Calculated properties

DFT-PBEsol predicts that orthorhombic CsPbBr3 [Pnma] has a volume of 36.6 Å³ per atom. Measurements on it find a volume of 39.83 Å³/atom (diffraction).
DFT-r2SCAN predicts that TiSi3NbC5 [P3m1, #156] (+1% uniaxial strain along [0001]) has a volume of 11.7 Å³ per atom.
PET-MAD-S 1.6+D3(BJ) (machine-learned potential) gives C10H8BF2N2 [P-1] a volume of 9.9 Å³ per atom.
r2SCAN+D3(BJ) gives Cl [I-43m, #217] (remark: doubtful: two programs disagree under rev-vdW-DF2) a theoretical smallest direct gap of 2.145 eV.
DFT-HSE06 gives Pb4CdTe5 [C2/m, #12] (at 4.5 GPa) a theoretical band gap of 0.50 eV.
PET-OMat-S (machine-learned potential) predicts that CuFePb [P4/nmm, #129] has a formation energy of 0.27 eV per atom.
DFT-PBEsol gives CaIn2Bi2 [P63/mmc, #194] (remark: without LO-TO splitting) a highest zone-center phonon of 177 cm⁻¹.
DFT-PBEsol predicts that Cr2FeGaN [P4/mmm] (+2.4% biaxial strain in the (001) plane) has a lattice constant a of 3.853 Å, a lattice constant c of 3.694 Å, a density of 7.375 g/cm³, a mean distance to the nearest neighbour of 2.043 Å, a shortest distance from N to its first shell of neighbours of 1.847 Å and a longest distance from N to its first shell of neighbours of 1.927 Å.
DFT (LDA) predicts that Mo2Mn [I4/mmm] (on the lattice of Nb2Mn) has a density of states within about 0.2 eV of the Fermi level of 1.372 states/eV per atom, a mean Fermi velocity of 3.279 10⁵ m/s, a spin polarisation near the Fermi level of 43.46 % and a largest spin moment on one atom of 1.221 μB.
DFT-HSE06 predicts that CuAlTe2 [I-42d, #122] (-2.25% uniaxial strain along [001], other dimensions held) has an electron effective mass of 0.40 electron masses.
DFT-PBEsol predicts that LuCo [R-3m, #166] has a lowest optical phonon at the zone centre (negative if imaginary) of 156.8 cm⁻¹.
DFT-PBEsol gives InGa3BP5 [R3m, #160] a lowest optical phonon at the zone centre (negative if imaginary) of 47.80 cm⁻¹.
rev-vdW-DF2 gives HfTiBr6 [P-31m] (+1.5% biaxial strain in the (11-20) plane) a volume of 29.7 Å³ per atom.
optPBE-vdW predicts that NiAlCl6 [C2/m] (+1.5% biaxial strain in the (100) plane) has a magnetic moment of 0.12 μB per atom.
DFT-PBEsol gives Sr2AgSn [P21/m, #11] (remark: without LO-TO splitting) a highest zone-center phonon of 139 cm⁻¹.
DFT-PBEsol predicts that Ca2RuAsO6 [C2/m] has a density of states within about 0.2 eV of the Fermi level of 0.370 states/eV per atom, a spin polarisation near the Fermi level of -75.55 % and a largest spin moment on one atom of 0.688 μB.